Computed values

Ge3Si3N8 (space group R-3m), +1% biaxial strain in the (0001) plane by PBE => cell volume per atom 10 Å³ per atom
Li6CdIn5 (space group P3m1) by SevenNet-0 (machine-learned potential) => cell volume per atom 20 Å³ per atom
Cs2PdBr4 (space group P4/mmm) by PBE => cell volume per atom 46 Å³ per atom
RbCl (space group Pm-3m), +3% biaxial strain in the (111) plane by PBE => static dielectric constant 12; vs measured: unstrained RbCl (NaCl type, Fm-3m): static permittivity 5
LiAgIn2Se4 (space group I-4) by MACE-MPA-0+D3(BJ) (machine-learned potential) => E_form -0.6 eV atom⁻¹
MoN2 (space group P63/mmc) by PBEsol => computed bandgap 1.1 eV
SrTiN2 (space group P4/nmm), at 5 GPa by PBEsol => softest optical mode frequency at q = 0 (negative if unstable) 116.9 cm-1
Fe4Co3Pd (space group Im-3m) by LDA => DOS within ~0.2 eV of E_F 1.111 states/eV per atom, spin polarization P close to the Fermi level -72.54 %, largest on-site spin moment 2.688 μB
ScTaO4 (space group P-4m2), at 4.5 GPa by PET-OMat-S (machine-learned potential) => cell volume per atom 11 Å³ per atom
NbO2 (space group C2/m), +2.25% biaxial strain in the (001) plane by PBE => lattice parameter along the a axis 13.56 angstrom, lattice parameter b 3.973 angstrom, c lattice constant 6.792 angstrom, volumetric mass density 4.889 g/cm^3, average nearest-neighbor distance ⟨d_NN⟩ 1.964 angstrom, min. Nb–1NN distance 1.788 angstrom; vs measured: unstrained NbO2 (I41/a): density 5.9 g/cm³ (X-ray)
La2FeAlO6 (space group P4/mmm) by PBE => DOS within ~0.2 eV of E_F 0.274 states/eV per atom, spin polarization P close to the Fermi level -57.40 %
Ba2HfPbO6 (space group P4/mmm) by SevenNet-l3i5 (machine-learned potential) => cell volume per atom 16 Å³ per atom
TaNbTi2Al12 (space group Pmmm) by PET-OMat-S (machine-learned potential) => E_form -0.4 eV atom⁻¹
thortveitite-type Cd2As2O7 (space group C2/m) by PBE => G_VRH 30.57 GPa, Young's modulus (Voigt–Reuss–Hill average) 82.41 GPa, ν_VRH 0.348, polycrystalline longitudinal sound velocity 5.060 km s⁻¹, shear sound speed (polycrystalline) 2.445 km s⁻¹, elastic-constant Debye temperature T_D 336.6 K
CdMnS2 (space group C2/m), +2% biaxial strain in the (001) plane by PET-OMat-S (machine-learned potential) => total energy per atom referenced to zero strain 6.275 meV/atom, mean in-plane normal stress in the tension-positive convention 2.608 GPa
L10 MnPt by PET-OMat-S (machine-learned potential) (remark: not the ground state) => cell volume per atom 15 Å³ per atom; vs measured: volume 14.66 Å³/atom (diffraction)
AlGaSb2 (space group P-4m2) by TPSS => cell volume per atom 30 Å³ per atom
HfNbO4 (space group Pmmn), +1.5% biaxial strain in the (001) plane, other dimensions held by PBE (remark: doubtful) => total energy per atom referenced to zero strain 8.843 meV/atom
NaCl-type InP by SevenNet-l3i5 (machine-learned potential) => G_VRH 26.29 GPa, Young's modulus (Voigt–Reuss–Hill average) 70.66 GPa, elastic constant C11 123.9 GPa, elastic constant C12 51.00 GPa, elastic constant C44 21.08 GPa, ν_VRH 0.344; vs measured: InP (F-43m): shear modulus 34.3 GPa (isotropic average of measured elastic constants), Poisson's ratio 0.292 (isotropic average of measured elastic constants); InP (zincblende, F-43m): Young's modulus 93.8 GPa (isotropic polycrystal average)
CdGePAs (space group R3m), -3% uniaxial strain along [0001] by PBE => DOS within ~0.2 eV of E_F 0.324 states/eV per atom
ZrSiO4 (space group F-43m) by GLLB-SC => computed lowest direct band-gap energy E_dir 9.111 eV
InBN2 (space group P3m1) by PW91 => computed bandgap 0.0 eV
Ga5ScN6 (space group R3), on the lattice of Ga5AlN6 by r2SCAN (remark: without LO-TO splitting) => highest optical phonon frequency at Γ 746 cm-1
IrMoO5 (space group Amm2), -2.4% biaxial strain in the (001) plane by r2SCAN => DOS within ~0.2 eV of E_F 0.229 states/eV per atom, total energy per atom referenced to zero strain 29.64 meV/atom, mean in-plane normal stress in the tension-positive convention -15.58 GPa